According to r2SCAN+D3(BJ), TaWS2Se2 [P-6m2] (+1.5% biaxial strain in the (0001) plane) has a mean atomic volume of 20 A^3/atom. At the Stillinger-Weber (force field) level, wurtzite CdTe shows a mean atomic volume of 34 A^3/atom. Experimentally, CdTe (F-43m) has a volume of 34.01 Å³/atom (diffraction). At the DFT (PBEsol) level, NbO₅W [I4mm, No. 107] shows a mean atomic volume of 18 A^3/atom. According to DFT (PBE), As₂GeSTe₃ [Imm2, No. 44] (under an applied pressure of 2 GPa) has a mean atomic volume of 26 A^3/atom. According to SevenNet-l3i5 (machine-learned potential), Hf₃N₈Ti₅ [P4̄m2, No. 115] has a mean atomic volume of 11 A^3/atom. According to DFT (PBEsol), HfO₇Y₂Zr [Cm, No. 8] has a mean atomic volume of 16 A^3/atom. At the DFT-LDA level, O₂SZn₃ [Imm2, No. 44] (under an applied pressure of 12 GPa) shows a mean atomic volume of 12 A^3/atom. According to PBEsol+D3, LiAgCO3 [P1] (P1 order with 67% unlike pairs) (remark: doubtful: it relaxed to a cell whose proportions differ from the given one's by over 8%) has a mean atomic volume of 11 A^3/atom. According to AM05, Ag₃Au [P6̄m2, No. 187] has a mean atomic volume of 17 A^3/atom. At the PET-OMAD-S+D3(BJ) (machine-learned potential) level, Al₂InO₆Y [R32, No. 155] shows a mean atomic volume of 10 A^3/atom. At the DFT (PBE) level, In5AlN6 [P3m1] shows a mean atomic volume of 15 A^3/atom. According to revPBE, HgBi2 [Fmmm] has a mean atomic volume of 33 A^3/atom. At the DFT (PBE) level, O₇P₂Pb₂ [P2₁/c, No. 14] (+4.5% isotropic strain within the (001) plane) shows a mean atomic volume of 18 A^3/atom. Experimentally, unstrained O7P2Pb2 (P-1) has a volume of 13.86 Å³/atom (diffraction). According to DFT (PBEsol), Fe₂SSe [P6̄m2, No. 187] has a mean atomic volume of 13 A^3/atom. According to SevenNet-0 (machine-learned potential), NbO₄Sc [P4̄m2, No. 115] (under an applied pressure of 4 GPa) has a mean atomic volume of 10 A^3/atom. At the SevenNet-l3i5 (machine-learned potential) level, O₇SSi₂Zr₂ [Cm, No. 8] shows a mean atomic volume of 13 A^3/atom. At the vdW-DF level, CaAl2Si2-type As₂BaCd₂ shows a mean atomic volume of 30 A^3/atom. According to DFT (PBEsol), Ga2InP2As [Imm2] has a mean atomic volume of 23 A^3/atom. At the PET-OMAD-S+D3(BJ) (machine-learned potential) level, Cl₄CuGa [P2/m, No. 10] shows a mean atomic volume of 20 A^3/atom. In experiments on Cl4CuGa (P-42c), the volume is 24.90 Å³/atom (288 K, diffraction). At the rVV10 level, WO2 [P63/mmc] shows a mean atomic volume of 12 A^3/atom. Experiment gives WO2 (P21/c) a volume of 11.09 Å³/atom (diffraction). At the GFN1-xTB (tight binding) level, N₆Ti₅Zr [C2/m, No. 12] ([100] axis strained uniaxially by +1.2%) shows a mean atomic volume of 9 A^3/atom. According to PET-MAD-S 1.6 (machine-learned potential), rhombohedral LiNbO₃ [R3c, No. 161] has a mean atomic volume of 11 A^3/atom. In experiments on it, the volume is 10.62 Å³/atom (293 K, diffraction). According to SevenNet-l3i5 (machine-learned potential), O₄SiSn [C2, No. 5] has a mean atomic volume of 19 A^3/atom. According to PBE+D3(BJ), hexagonal TeZn [P6₃mc, No. 186] has a mean atomic volume of 28 A^3/atom. Experimentally, it has a volume of 27.59 Å³/atom (diffraction). At the PBE+D3(BJ)-ATM level, MoSi2-type AlAu₂ [I4/mmm, No. 139] shows a mean atomic volume of 16 A^3/atom. According to EAM (force field), Ag₂AlCu [P3m1, No. 156] (under an applied pressure of 2.5 GPa) has a mean atomic volume of 15 A^3/atom. According to DFT (PBEsol), C₂TiVW [R3m, No. 160] has a mean atomic volume of 11 A^3/atom. At the DFT (PBE) level, Ag₇CuNi₄Sn₄ [Pm, No. 6] (+2% isotropic strain within the (010) plane) shows a mean atomic volume of 17 A^3/atom. At the MACE-MPA-0 (machine-learned potential) level, NiRb₂Te₂ [Immm, No. 71] ([010] axis strained uniaxially by +2%) shows a mean atomic volume of 35 A^3/atom. According to DFT (PBEsol), Cd₅MgSe₆ [P3m1, No. 156] has a mean atomic volume of 28 A^3/atom. According to PET-OMat-S+D3(BJ) (machine-learned potential), Mg₃Te₄Zn [P4̄3m, No. 215] (-2% isotropic strain within the (111) plane) has a mean atomic volume of 31 A^3/atom. At the DFT (PBEsol) level, In₂NSb [Cm, No. 8] shows a mean atomic volume of 23 A^3/atom.